Calculated properties

| Crystal | Space group | observed | Method | Eg^HSE06 [eV] |
|---|---|---|---|---|
| monoclinic perovskite BiMnO₃ | C2/c | band gap = 0.9 eV (monoclinic distorted perovskite, powder, soft X-ray emission and absorption) | HSE06 hybrid DFT | 0.38 |
| thallium chromium sulfide (TlCrS₂) | R3̄m | - | HSE06 hybrid DFT | 0.25 |
| MnCrTe₂I | Pnma | - | HSE06 hybrid DFT | 0.51 |
| manganese chloride (Mn₃Cl₂) | P3̄m1 | - | HSE06 hybrid DFT | 0.00 |